DFT results

Q: What does r2SCAN+U give for K<sub>3</sub>Mn<sub>2</sub>F<sub>7</sub> in I4/mmm (element: K)?
A: The energy above hull (E<sub>hull</sub>) of the K-free host framework is -6 meV per atom.

Task: estimate the derived from a Pourbaix diagram (r2SCAN+U, with tabulated energies of ions and oxides) result for CdCo2O4 in Fd-3m.
Answer: maximum aqueous decomposition free energy per cobalt atom between 0.6 and 1.5 V at pH 14 0.19 eV

Task: estimate the PBE result for YFe<sub>3</sub>Co<sub>2</sub> in P6/mmm.
Answer: enthalpy of formation -0.10 eV atom⁻¹

Task: estimate the r2SCAN+rVV10 result for NaLiGa2Te4 in I-4.
Answer: enthalpy of formation -0.68 eV atom⁻¹

Q: What does r²SCAN give for tetragonal lithium indium oxide?
A: The V/N is 10.9 A^3/atom.

Task: estimate the r²SCAN result for Al2Si3O8F2 in P1.
Answer: mass per unit volume 2.86 g/cc, E<sub>hull</sub> (compound itself excluded from the hull) 36 meV per atom and E<sub>coh</sub> 6.27 eV atom⁻¹

Task: estimate the r²SCAN result for EuY<sub>3</sub>In<sub>4</sub> in I4/mmm.
Answer: highest magnetic moment on any atom 6.93 Bohr magnetons, magnetisation μ<sub>0M</sub> 0.00 T, absolute value of the spin polarization at E<sub>F</sub> 0.0 % and energy of the lowest non-ferromagnetic order relative to the ferromagnetic state -21 meV per magnetic atom

Q: What does r2SCAN+rVV10 give for potassium germanium bromide in P2<sub>1</sub>3?
A: The V/N is 36.2 A^3/atom.

Task: estimate the HSE06 result for Rb<sub>8</sub>As<sub>2</sub>Te<sub>9</sub> in P-1.
Answer: calculated band-gap energy 1.00 eV

Q: What does r2SCAN+U give for FeIn<sub>2</sub>O<sub>4</sub> in I4<sub>1</sub>/amd?
A: The mass per unit volume is 6.38 g/cc and the E<sub>hull</sub> (compound itself excluded from the hull) is 36 meV per atom.

Task: estimate the HSE06 result for CsVF<sub>3</sub> in R-3m.
Answer: enthalpy of formation -3.10 eV atom⁻¹

Task: estimate the PBE result for SmZn<sub>4</sub> in I4/mmm.
Answer: shear modulus μ 25.7 GPa and Young modulus 69 GPa

Q: What does PBE give for HoMoBS in P6<sub>3</sub>mc?
A: The incompressibility is 136 GPa.

Task: estimate the HSE06 under pressure (with r2SCAN's cells and pressures) result for PbHgF6 in R-3.
Answer: HSE06 volume deformation potential of the minimum direct band gap -0.77 eV

As measured, CoTe (P63/mmc) has a formation enthalpy of -38 kJ/mol (298 K).
Task: estimate the r2SCAN+rVV10 result for cobalt(II) telluride in P6<sub>3</sub>/mmc.
Answer: enthalpy of formation -0.06 eV atom⁻¹

Q: What does r²SCAN give for Mn5Co2GaC in I4mm?
A: The V/N is 12.4 A^3/atom.